Computed values

We ran r²SCAN on Y4Te3 (R-3m) and found that its lowest optical phonon at the zone centre (negative if imaginary) is 56.79 cm⁻¹.

When Rb2BaSrSb2 (P-4m2) is calculated with GGA-PBEsol, the hole mass (harmonic mean over directions) is 1.023 m_e, the shear modulus (Hill average) is 8.58 GPa, the Young's modulus (Hill average) is 22.58 GPa, the elastic constant C11 is 31.34 GPa and the elastic constant C12 is 17.38 GPa.

We ran r²SCAN on InAl2NSb2 (Cm) and found that its energy of formation is -0.3 eV per atom.

We ran MACE-MPA-0 (machine-learned potential) on ordered Sr0.75Ca0.25O (P-43m) and found that its shear modulus (Hill average) is 18.16 GPa, its Young's modulus (Hill average) is 49.65 GPa, its highest zone-centre vibration of the computed cell is 400.7 cm⁻¹, its energy of mixing from CaO and SrO in the F-43m structure is 9.421 meV/atom, its Poisson's ratio (Hill average) is 0.367 and its longitudinal speed of sound in a polycrystal is 4.948 km/s.

When chalcopyrite zinc germanium phosphide (-0.5% biaxial strain parallel to (001)) is calculated with r²SCAN, the lowest optical phonon at the zone centre (negative if imaginary) is 101.4 cm⁻¹, the mean electronic relative permittivity is 10.55 and the long-wavelength refractive index (mean over directions) is 3.248. In experiments on unstrained ZnGeP2 (chalcopyrite, I-42d), the electronic permittivity is 10.07 and the refractive index is 3.09.

We ran r²SCAN on AgCoSeS (Cm) and found that its energy of formation is -0.3 eV per atom.

When InGaPBi (Cc) is calculated with MACE-MPA-0 (machine-learned potential), the lowest optical phonon at the zone centre (negative if imaginary) is 44.03 cm⁻¹.

We ran HSE on Ti3Co2Ga3 (P-62m) and found that its volume is 14 Å³ per atom.

When WMoRu2 (Pmmm) is calculated with HSE, the bulk modulus is 328 GPa.

When CaSn2Te3 (Immm) is calculated with GGA-PBEsol, the elastic Debye temperature is 219.5 K.

We ran OFR2 on Pb2AlTaO6 (Fm-3m) (-1% biaxial strain parallel to (001)) and found that its energy relative to the unstrained cell is 2.561 meV/atom and its mean in-plane stress, positive in tension is -3.287 GPa.

When Nb2SnSe6 (P-3m1) is calculated with r²SCAN+rVV10+SOC, the density of states within about 0.2 eV of the Fermi level is 0.497 states/eV per atom.

When NaLaSn2O6 (R3) is calculated with HSE, the calculated band gap is 3.9 eV.

We ran r²SCAN on Ti2SnO6 (P-31m) and found that its volume is 11 Å³ per atom.

We ran GGA-PBEsol on TaCr2Mn (F-43m) (+1.2% biaxial strain parallel to (111)) (remark: without LO-TO splitting) and found that its top optical phonon is 280 cm⁻¹.

We ran r²SCAN on cubic perovskite BaFeO3 (under 1.5 GPa) and found that its volume is 12 Å³ per atom. When BaFeO3 (R3m) at ambient pressure is measured, the volume is 13.08 Å³/atom (293 K, diffraction).

We ran mTASK on MnCuZn6 (P4/mmm) and found that its density of states within about 0.2 eV of the Fermi level is 0.227 states/eV per atom, its spin polarisation near the Fermi level is -20.60 % and its largest spin moment on one atom is 4.074 μB.

When Ca2CdSO6 (R-3) is calculated with HSE, the volume is 11 Å³ per atom.

We ran r²SCAN on Mo3C2P (R32) and found that its energy of formation is -0.2 eV per atom.

When In5GaAs3PSb2 (P1) (+2.4% biaxial strain parallel to (010)) is calculated with GGA-PBEsol, the calculated band gap is 0.0 eV.

When Ca4TeSIBr (P2/m) is calculated with LDA (VWN), the density of states within about 0.4 eV of the Fermi level is 0.526 states/eV per atom.

We ran PET-MAD-S 1.6 (machine-learned potential) on In2Ga3BP6 (Pmm2) (in the In2Ga3BAs6 lattice) (remark: without LO-TO splitting) and found that its top optical phonon is 572 cm⁻¹.

When Ba3La (P-6m2) (in the Ba3Sr lattice) is calculated with LDA (remark: doubtful), the mean Fermi velocity is 2.041 10⁵ m/s.

We ran r²SCAN on CdZn3SeTe3 (Amm2) (-0.5% biaxial strain parallel to (010)) and found that its volume is 28 Å³ per atom.